Compound  Symmetry  Theory  Result  experimental value
HfSnO<sub>4</sub>  P-3m1, #164  r2SCAN  hole mass (harmonic mean over directions) 1.705 m_e  -
wurtzite CdS  P6<sub>3</sub>mc, #186  PBE+D3  volume 25.6 Å³ per atom  volume 25.12 Å³/atom (diffraction)